Simulation summary

rhombohedral perovskite LaMnO3 was studied in DFT-PBE, where its mean atomic volume equals 12.2 A^3/atom. When it is measured, the volume is 11.80 Å³/atom (diffraction).

Within DFT-PBE, Cl5GaTl3 [P321, No. 150] is found to have a mean atomic volume of 32.9 A^3/atom.

Within r2SCAN+rVV10, Ca2Cl2Te [R-3m, No. 166] is found to have a mean atomic volume of 29.4 A^3/atom.

Li3Na3OS2 [I-4m2, No. 119] was studied in r2SCANh, where its mean atomic volume equals 16.2 A^3/atom.

KFeF4 [R-3m] was studied in DFT-r2SCAN, where its mean atomic volume equals 15.7 A^3/atom. Experiment gives KFeF4 (Pmn21) a volume of 15.11 Å³/atom (diffraction).

Within DFT-PBE, AsLiO4Rb2 [Cmc2_1, No. 36] is found to have a mean atomic volume of 17.7 A^3/atom. In the lab, it shows a volume of 16.88 Å³/atom (diffraction).

Cl3CsCu [P-3, No. 147] was studied in r2SCAN+rVV10, where its mean atomic volume equals 48.8 A^3/atom. Experimentally, Cl3CsCu (P6122) has a volume of 26.94 Å³/atom (diffraction).

Within DFT-r2SCAN, B2Co3Gd [P6/mmm, No. 191] is found to have a mean atomic volume of 10.8 A^3/atom. Experimentally, it has a volume of 11.29 Å³/atom (diffraction).

Within DFT-r2SCAN, Cs2PdBiP [Ama2] is found to have a mean atomic volume of 37.3 A^3/atom.

Within r2SCAN+rVV10, CsRh2Te6Y [P-31m, No. 162] is found to have a mean atomic volume of 35.0 A^3/atom.

Within r2SCAN+rVV10, Cl6Cs2MnRb [C2/m, No. 12] is found to have a mean atomic volume of 31.2 A^3/atom.

Within DFT-r2SCAN, BiIrSe [P213] is found to have a mean atomic volume of 21.3 A^3/atom.